Simulation summary

Formula & Space group & System & Theory & Remark & Average volume per atom [Å³/atom] & experiment \\
\hline
As$_{4}$S$_{3}$O & P1 & (001) in-plane biaxial strain of +3% & HSE06+D3(BJ) & - & 21.6 & - \\
CuSnBi & P6$_{3}$mc & under an applied pressure of 1 GPa & HSE & doubtful: it relaxed to a cell whose proportions differ from the given one's by over 8% & 24.3 & - \\
KNaCaSn & F$\bar{4}$3m & - & PET-OMat-S (machine-learned potential) & - & 31.5 & - \\
VW$_{2}$CN$_{2}$ & C2 & under an applied pressure of 15 GPa & r²SCAN+D3(BJ)-ATM & - & 9.3 & - \\
Ge$_{7}$Si & Cm & - & GFN1-xTB (tight binding) & - & 24.1 & - \\
Si3C2Ge & I-4m2 & -1.5% biaxial strain in the (100) plane & r²SCAN & - & 13.0 & - \\
Sc2RuCo & P4/mmm & - & SevenNet-0 (machine-learned potential) & - & 16.0 & - \\
SnGeN$_{2}$ & I$\bar{4}$2d & - & r²SCAN & - & 14.4 & - \\
In4BSb5 & Imm2 & +0.5% biaxial strain in the (001) plane & PET-OMAD-S (machine-learned potential) & - & 30.6 & - \\
orthorhombic tridymite (silicon dioxide) & C222$_{1}$ & +1.6% axial strain in the [100] direction & HSE & - & 15.9 & unstrained SiO2 (C2221): volume 15.08 Å³/atom (diffraction) \\
HfTaIn4 & P4/mmm & +2% biaxial strain in the (001) plane & GGA-PBEsol & - & 22.4 & - \\
A15 Nb$_{3}$Au & - & - & optPBE-vdW & - & 18.0 & volume 17.66 Å³/atom (diffraction) \\